First-principles data

| Compound | Space group | System | Method | Remark | Result | expt. |
|---|---|---|---|---|---|---|
| WMo | Cmmm | +4.5% biaxial strain in the (010) plane | CHGNet 0.3.0 (machine-learned potential) | - | lowest zone-center optical phonon frequency (negative if imaginary) 45.72 1/cm | - |
| Ca2WMoO8 | C2 | - | PET-MAD-S 1.6+D3(BJ) (machine-learned potential) | without LO-TO splitting | highest phonon wavenumber at q = 0 (without LO–TO splitting) 885 1/cm | - |
| CrNbN2 | P-6m2 | - | MACE-MPA-0 (machine-learned potential) | not the ground state | lowest zone-center optical phonon frequency (negative if imaginary) 62.64 1/cm | - |
| HfPtS₄ | P2/m | +2.4% biaxial strain in the (100) plane | PBE+D3(BJ) | - | lowest zone-center optical phonon frequency (negative if imaginary) -75.21 1/cm | - |
| Y₂ScAlO₆ | P6̄m2 | - | AM05 | - | electron band mass 0.88 m_0 | - |
| wurtzite cadmium sulfide | - | - | BLYP | - | Voigt–Reuss–Hill shear modulus 17.31 GPa; aggregate Young's modulus Y (VRH) 46.18 GPa; elastic constant C11 71.20 GPa; elastic constant C12 37.14 GPa; elastic constant C13 30.13 GPa | shear modulus 15 GPa (hexagonal, 293 K, polycrystal average from single-crystal data), Young's modulus 42 GPa (hexagonal, 293 K, polycrystal average from single-crystal data), C11 84.31 GPa (hexagonal, single crystal, 298 K), C12 52.1 GPa (hexagonal (6mm), single crystal), C13 46.2 GPa (hexagonal, single crystal, constant electric field) |
| Ba₂CaTi₃O₉ | P4/mmm | +1.5% biaxial strain in the (001) plane, other dimensions held | rigid-ion Morse (force field) | - | E(ε) − E(0) 6.219 meV per atom; ⟨σ∥⟩ (tension positive) 5.142 GPa | - |
| Si₂CN₄ | Aea2 | +3.6% biaxial strain in the (001) plane, other dimensions held | GFN1-xTB (tight binding) | - | electron band mass 1.48 m_0 | - |
| Si₃Ge₅ | P4̄3m | -1% biaxial strain in the (001) plane | GFN1-xTB (tight binding) | - | volume 23.2 Å3/atom | - |
| InGaO₃ | Cm | -1.2% uniaxial strain along [010] | DFT (PBE) | - | volume 12.6 Å3/atom | unstrained InGaO3 (P63/mmc): volume 11.42 Å³/atom (diffraction) |
| nickel (Ni) | Im3̄m | - | DFT-LDA | - | electronic DOS in a window of about ±0.2 eV centered on the Fermi energy 1.665 states/eV per atom; Fermi velocity averaged over the Fermi surface 2.656 10⁵ m/s; spin polarisation in the vicinity of the Fermi level -63.51 %; highest spin moment of any atom 0.534 μ_B | Ni (Fm-3m): ordered moment 0.62 μB (for Ni, neutron scattering) |
| SrCu₂O₃ | Cmmm | at 3 GPa | r2SCAN meta-GGA | - | maximum first-shell bond length around strontium 2.599 Å; change in cell volume -3.118 % | - |
| tantalum pentoxide (Ta₂O₅) | Cmmm | - | SCAN | - | hole effective mass mh* harmonically averaged over directions 2.198 m_0 | - |
| Li₂MnTa₂O₇ | Cmcm | - | r2SCAN meta-GGA | - | highest spin moment of any atom 4.560 μ_B | - |
| In₃Al₂P₅ | R3m | - | PET-MAD-S 1.6 (machine-learned potential) | - | B0 70 GPa | - |
| Ni₃Au₂Cd₃ | Pmmm | +1.6% biaxial strain in the (001) plane, other dimensions held | DFT (PBE) | - | E(ε) − E(0) 6.171 meV per atom; ⟨σ∥⟩ (tension positive) 3.698 GPa | - |
| Ba₃TaTi₂O₉ | P4/mmm | at 3 GPa | r2SCAN meta-GGA | - | volume 13.0 Å3/atom | - |
| TaNb₃P₄ | Cc | Cc order with 50% unlike pairs | DFT (PBEsol) | - | volume 15.5 Å3/atom | - |
| KCdSb | P4/nmm | - | DFT-LDA | - | computed electronic band gap 0.00 eV | - |
| BaSrHf₂O₆ | P4/mmm | at 3 GPa | DFT (PBE) | - | B0 174 GPa | - |
| AlInN₂ | Cm | +0.75% biaxial strain in the (001) plane | DFT-LDA | - | hole effective mass mh* harmonically averaged over directions 0.395 m_0 | - |
| ZnSnO₂ | P4mm | - | rev-vdW-DF2 | - | electron band mass 0.34 m_0 | - |
| K2SnTe3 | Cmce | -2.25% biaxial strain in the (010) plane | PET-OMAD-S (machine-learned potential) | - | volume 33.8 Å3/atom | unstrained K2SnTe3 (Cmce): volume 36.01 Å³/atom (170 K, diffraction) |
| In₅AlP₆ | Cm | - | DFT (PBEsol) | - | computed electronic band gap 0.90 eV | - |